Compound; Space group; Case; Functional; Remark; Result; experiment
defect chalcopyrite HgAl2S4; -; -; GGA-PBEsol; -; bulk modulus 41 GPa; -
marcasite-type FeSe2; Pnnm; -1.2% biaxial strain in the (100) plane; GGA-PBEsol; without LO-TO splitting; highest zone-center phonon 335 cm-1; -
L12 Pt3In; -; -1% biaxial strain in the (001) plane; r²SCAN; -; volume 16.0 Å³/atom; unstrained Pt3In (Pm-3m): volume = 15.86 Å³/atom (diffraction)
VNbCN; P3m1, trigonal; -; r²SCAN; -; "resistivity from phonons at 300 K (in the basal plane) 27.62 μΩ cm; resistivity from phonons at 300 K (along c) 31.86 μΩ cm; electron-phonon coupling constant λ 0.598; electrons' mean free path at 300 K 3.957 nm"; -
rock-salt ZrC; Fm-3m, cubic; -; PBEsol+SOC; -; density of states within about 0.2 eV of the Fermi level 0.149 states/eV per atom; -
zinc-blende InP; F-43m, cubic; -2% biaxial strain in the (110) plane; GGA-PBEsol; -; "longitudinal speed of sound in a polycrystal 4.887 km/s; transverse speed of sound in a polycrystal 2.552 km/s; elastic Debye temperature 291.5 K"; unstrained InP (F-43m): longitudinal speed of sound = 5.13 km/s, transverse speed of sound = 3.1 km/s, Debye temperature = 420 K
Pd2GeSi; Pmm2, orthorhombic; -; GGA-PBEsol; -; bulk modulus 158 GPa; -
defect chalcopyrite CdGa2S4; I-4; at 3 GPa; GGA-PBEsol; -; "elastic constant C13 48.26 GPa; elastic constant C33 72.04 GPa; elastic constant C44 38.85 GPa; Poisson's ratio (Hill average) 0.303; longitudinal speed of sound in a polycrystal 4.476 km/s; transverse speed of sound in a polycrystal 2.378 km/s"; -
cubic perovskite ScRh3B; -; -; PET-OMat-S (machine-learned potential); -; volume 14.0 Å³/atom; volume = 13.56 Å³/atom (diffraction)
Cs3NaCl4; Pm-3m, cubic; -; DFT-LDA; doubtful: the cell and its end members may not have kept one structure; energy of mixing from NaCl and CsCl in the Fm-3m structure 101.5 meV/atom; -
Li3Sb; Fm-3m, cubic; +1% uniaxial strain along [111]; revTPSS; -; calculated band gap 0.82 eV; unstrained Li3Sb (β, Fm-3m): band gap = 1.25 eV
half-Heusler TiNiSn; F-43m, cubic; -; GGA-PBE; -; hole mass (harmonic mean over directions) 0.946 m_e; -
B2 YZn; Pm-3m; +1.5% uniaxial strain along [001]; DFT-LDA; -; "density of states within about 0.2 eV of the Fermi level 1.172 states/eV per atom; mean Fermi velocity 2.740 10⁵ m/s; energy relative to the unstrained cell 0.645 meV/atom; uniaxial stress, positive in tension 0.840 GPa"; -
HfWCN; P3m1, trigonal; -; r²SCAN; -; "density of states within about 0.2 eV of the Fermi level 0.372 states/eV per atom; mean Fermi velocity 3.618 10⁵ m/s; Drude plasma energy (mean over directions) 3.650 eV; Drude plasma energy (in the basal plane) 4.383 eV; Drude plasma energy (along c) 1.242 eV; resistivity times mean free path, ρλ (mean over directions) 15.53 10⁻¹⁶ Ω m²"; -
BN; P-6m2; -3% biaxial strain in the (0001) plane; optB88-vdW; -; "energy relative to the unstrained cell 58.96 meV/atom; mean in-plane stress, positive in tension -37.56 GPa"; -
B1 ScAs; -; at 8 GPa; MACE-MPA-0 (machine-learned potential); -; volume 19.1 Å³/atom; ScAs (Fm-3m) at ambient pressure: volume = 20.39 Å³/atom (diffraction)
zincite (ZnO); -; +1.2% biaxial strain in the (0001) plane; PBE+D3(BJ); -; "hole mass (harmonic mean over directions) 0.492 m_e; energy relative to the unstrained cell 1.928 meV/atom; mean in-plane stress, positive in tension 1.992 GPa"; unstrained ZnO (wurtzite, P63mc): hole mass = 0.59 m_e (single value)
rock-salt NaBr; Fm-3m, cubic; at 4 GPa; GGA-PBE; -; electron effective mass 0.30 m_e; -
BaAlGe; P-6m2; -; r²SCAN; -; elastic Debye temperature 307.4 K; -
fcc Cu; -; at 1.5 GPa; MEAM (force field); -; volume 11.7 Å³/atom; Cu (Fm-3m) at ambient pressure: volume = 11.81 Å³/atom (diffraction)
sphalerite ZnSe; -; -0.8% biaxial strain in the (001) plane; GGA-PBEsol; -; "transverse speed of sound in a polycrystal 2.303 km/s; elastic Debye temperature 273.2 K"; "unstrained ZnSe (F-43m): transverse speed of sound = 2.46 km/s; unstrained ZnSe (zincblende, F-43m): Debye temperature = 271 K (calorimetric, low-temperature limit)"
Zn2SeTe; P-4m2, tetragonal; +3% uniaxial strain along [001]; GGA-PBEsol; -; "lattice constant a 4.103 Å; lattice constant c 6.017 Å; density 5.530 g/cm³; mean distance to the nearest neighbour 2.514 Å; shortest distance from Se to its first shell of neighbours 2.482 Å; longest distance from Se to its first shell of neighbours 2.482 Å"; -
B1 PbS; -; +3% biaxial strain in the (111) plane; WC; -; volume 26.8 Å³/atom; unstrained PbS (Fm-3m): volume = 26.15 Å³/atom (diffraction)
Zr4CN3; Pm-3m; -; DFT-LDA; -; formation energy -1.91 eV/atom; -
YBi2O4I; P4/mmm; -; revTPSS; doubtful: it includes the strain energy of another functional's geometry; formation energy -2.00 eV/atom; -
zinc-blende GaP; F-43m, cubic; at 1 GPa; GGA-PBE; -; hole mass (harmonic mean over directions) 0.217 m_e; GaP (F-43m) at ambient pressure: hole mass = 0.5 m_e (mean value)
β-HgS; -; -; PBE0; -; calculated smallest direct gap 0.685 eV; HgS (F-43m): optical gap = 0.54 eV (film, absorption edge from transmission and reflection)
AlPt; Pm-3m, cubic; on the lattice of ScPt; revPBE; doubtful; mean Fermi velocity 9.207 10⁵ m/s; -
4H-Ag; P63/mmc; at 7.5 GPa; GGA-PBEsol; -; "resistivity from phonons at 300 K (in the basal plane) 1.592 μΩ cm; resistivity from phonons at 300 K (along c) 1.469 μΩ cm; electron-phonon coupling constant λ 0.115; electrons' mean free path at 300 K 55.58 nm"; "Ag (Fm-3m) at ambient pressure: electron–phonon coupling constant = 0.11 (tunnelling); Ag (fcc, Fm-3m) at ambient pressure: resistivity = 1.62 μΩ cm (293 K), resistivity = 1.63 μΩ cm"
CuNi2Si; Fm-3m, cubic; -; r²SCAN; -; calculated band gap 0.00 eV; -
rock-salt LaSe; -; -; GGA-PBEsol; -; elastic Debye temperature 253.7 K; Debye temperature = 231 K (NaCl type, calorimetric, from specific heat at helium temperatures)
B3 AlSb; -; +3% uniaxial strain along [110], other dimensions held; HSE; -; calculated smallest direct gap 1.980 eV; unstrained AlSb (zincblende, F-43m): smallest direct gap = 2.22 eV